Calculated properties

Formula; Space group; System; Method; Remark; Result; measured
NaGa4; I4/mmm, No. 139; neutral B interstitial defect, 25-atom cell, Ga-rich; r2SCAN+D3(BJ); doubtful: it includes the strain energy of another functional's geometry; formation energy 2.8 eV; -
Zr2Ir(101) surface; I4/mcm, No. 140; 4.3 Å film; PET-MAD-S 1.6 (machine-learned potential); -; surface energy per unit area 1.8 J/m^2; -
magnesium oxide; -; (001) slab, about 8 Å thick; revTPSS; -; electron affinity (EA) 1.4 eV; -
β-LiAsSe2(010) surface; -; 8.1 Å film; GGA-PBEsol; -; "average nearest-neighbor distance ⟨d_NN⟩ 2.436 angstrom; film thickness measured between the outermost atomic centers 5.541 angstrom; shortest nearest-neighbor distance 2.321 angstrom"; -
Al2AsP; P-4m2; Se substituting for P, 1 in 8; GGA-PBE; -; "calculated largest gap near E_F 1.342 eV; calculated E_LUMO − E_HOMO 0.000 eV"; -
anatase-type zirconia; I41/amd, No. 141; -; MACE-MPA-0 (machine-learned potential); -; "Hill shear modulus 29.21 GPa; Young's modulus E in the Hill approximation 82.39 GPa; stiffness matrix element C11 265.8 GPa; stiffness matrix element C12 105.4 GPa; stiffness matrix element C13 114.7 GPa; stiffness matrix element C33 190.2 GPa"; "ZrO2 (monoclinic, P21/c): shear modulus 96 GPa (polycrystal, 298 K); ZrO2 (phase not stated): Young's modulus 190 GPa (298 K)"
Hf2RuNi; P4/mmm, No. 123; -; GGA-PBEsol; -; "cell parameter a 3.173 angstrom; c-axis lattice parameter 6.389 angstrom; D_calc 13.34 g/cm³; average nearest-neighbor distance ⟨d_NN⟩ 2.747 angstrom; shortest nearest-neighbor distance 2.740 angstrom"; -
germanium selenide; -; neutral missing Ge atom in a sheet, 36-atom cell; GGA-PBE; -; "out-of-plane distance between the outermost atoms 2.789 angstrom; mean radial shift ⟨Δr⟩ of the defect's first neighbours (negative if inward) 0.160 angstrom; max. displacement of host atoms 0.221 angstrom"; -
Nb4As3P; Cm; (010) surface, 3.4 Å film; r2SCAN meta-GGA; -; surface energy per unit area 1.8 J/m^2; -
xenotime YPO4; I41/amd; -; HSE06 hybrid DFT; -; calculated band gap 8.0 eV; optical gap 8.55 eV (powder, 7 K, exciton peak in VUV luminescence excitation spectrum)
Nb2GeS(010) surface; Imm2, No. 44; 3.5 Å film; GGA-PBEsol; -; vacuum work function 4.7 eV; -
LiSc2Ga2(100) surface; P4/mbm, No. 127; 10.3 Å film; rev-vdW-DF2; doubtful: it includes the strain energy of another functional's geometry; surface energy per unit area 1.5 J/m^2; -
pyrite iron disulfide; Pa-3, No. 205; -; GGA-PBE; -; "D_calc 5.011 g/cm³; average nearest-neighbor distance ⟨d_NN⟩ 2.219 angstrom; cell parameter a 5.418 angstrom; avg. distance from S to its 4 NNs 2.245 angstrom"; density 5 g/cm³ (298 K), a = 5.418 Å (pyrite)
Sc2AlGaO6; R3; -; PBE0; -; calculated band gap 7.3 eV; -
ScInSiGeO7; P1, No. 1; -; GGA-PBE; -; "D_calc 4.448 g/cm³; average nearest-neighbor distance ⟨d_NN⟩ 1.770 angstrom; cell parameter a 4.873 angstrom; b-axis length 5.510 angstrom; c-axis lattice parameter 5.513 angstrom; avg. distance from Si to its 4 NNs 1.651 angstrom"; -
ordered In0.5Al0.5P0.5Sb0.5; P3m1, No. 156; substitutional Cd on the In site, 1 in 9; GGA-PBE; -; ΔE_sub 0.0 eV; -